Simulation summary

formula & symmetry & theory & result & experiment \\
\hline
BaCuAl$_{2}$ & R3m & r²SCAN & volume dependence of the magnetic moment, ∂ln m/∂ln V -1.40; modulus of hydrostatic compression 48.3 GPa & - \\
La$_{2}$NiN$_{3}$ & Immm & r²SCAN & volume dependence of the magnetic moment, ∂ln m/∂ln V 0.38; modulus of hydrostatic compression 154 GPa & - \\
Mn$_{3}$NiPt$_{4}$ & Cmmm & r²SCAN & volume dependence of the magnetic moment, ∂ln m/∂ln V 0.53; modulus of hydrostatic compression 189 GPa & - \\
Co$_{3}$Ni & P6$_{3}$/mmc & r²SCAN & volume dependence of the magnetic moment, ∂ln m/∂ln V 0.44; modulus of hydrostatic compression 229 GPa & - \\
EuCdSn & P6$_{3}$mc & r²SCAN & volume dependence of the magnetic moment, ∂ln m/∂ln V -0.02; modulus of hydrostatic compression 44.4 GPa & - \\
TiTaFe2 & Fm-3m & r²SCAN & volume dependence of the magnetic moment, ∂ln m/∂ln V 4.10; modulus of hydrostatic compression 167 GPa & - \\
Pd$_{9}$Pt$_{2}$Zn & P4/mmm & r²SCAN & volume dependence of the magnetic moment, ∂ln m/∂ln V 2.95; modulus of hydrostatic compression 192 GPa & - \\
BiFeIrO$_{6}$ & P$\bar{3}$1c & r²SCAN+U & volume dependence of the magnetic moment, ∂ln m/∂ln V 0.12; modulus of hydrostatic compression 157 GPa & - \\
Rb$_{3}$Mo$_{10}$O$_{30}$ & C2/m & r²SCAN+U & volume dependence of the magnetic moment, ∂ln m/∂ln V 0.08; modulus of hydrostatic compression 31.9 GPa & - \\
Bi2CuMnSe5 & Cmc21 & r²SCAN+rVV10 & volume dependence of the magnetic moment, ∂ln m/∂ln V 0.09; modulus of hydrostatic compression 25.8 GPa & - \\
Fe$_{7}$P$_{4}$ & P$\bar{6}$m2 & r²SCAN & volume dependence of the magnetic moment, ∂ln m/∂ln V 2.07; modulus of hydrostatic compression 157 GPa & - \\
Y4Mg3Au & P4/mmm & r²SCAN & volume dependence of the magnetic moment, ∂ln m/∂ln V 1.06; modulus of hydrostatic compression 51.2 GPa & - \\
LuCo$_{3}$B$_{2}$ & P6/mmm & r²SCAN & volume dependence of the magnetic moment, ∂ln m/∂ln V 3.19; modulus of hydrostatic compression 220 GPa & - \\
BaFeAsO & P4/nmm & r²SCAN & volume dependence of the magnetic moment, ∂ln m/∂ln V 0.17; modulus of hydrostatic compression 25.1 GPa & - \\
Zr$_{3}$TiCo$_{3}$ & C2/m & r²SCAN & volume dependence of the magnetic moment, ∂ln m/∂ln V 11.9; modulus of hydrostatic compression 131 GPa & - \\
SrV$_{7}$O$_{12}$ & C2/m & r²SCAN+U & volume dependence of the magnetic moment, ∂ln m/∂ln V 0.24; modulus of hydrostatic compression 208 GPa & - \\
LaFeGa$_{6}$ & P4/mmm & r²SCAN & volume dependence of the magnetic moment, ∂ln m/∂ln V 0.97; modulus of hydrostatic compression 82.7 GPa & - \\
Sc$_{4}$FeBi & C2/c & r²SCAN & volume dependence of the magnetic moment, ∂ln m/∂ln V 0.22; modulus of hydrostatic compression 58.1 GPa & - \\
Fe2Ni & C2/m & r²SCAN & volume dependence of the magnetic moment, ∂ln m/∂ln V 0.47; modulus of hydrostatic compression 187 GPa & Fe2Ni (alloy, Fm-3m): bulk modulus 101.6 GPa (298 K, adiabatic) \\
lacunar spinel GaV4Se8 & F-43m & r²SCAN & volume dependence of the magnetic moment, ∂ln m/∂ln V 0.46; modulus of hydrostatic compression 69.2 GPa & - \\
BaSr$_{6}$Bi$_{3}$Fe$_{3}$O$_{16}$ & I4mm & r²SCAN+U & volume dependence of the magnetic moment, ∂ln m/∂ln V 0.16 & - \\
Nb2CrCo3 & R-3m & r²SCAN & volume dependence of the magnetic moment, ∂ln m/∂ln V 3.95; modulus of hydrostatic compression 167 GPa & - \\
EuCu$_{4}$P$_{3}$ & P4/mmm & r²SCAN & volume dependence of the magnetic moment, ∂ln m/∂ln V 0.06; modulus of hydrostatic compression 110 GPa & - \\
BaTi$_{2}$As$_{2}$O & P4/mmm & r²SCAN & volume dependence of the magnetic moment, ∂ln m/∂ln V 2.19; modulus of hydrostatic compression 74.2 GPa & - \\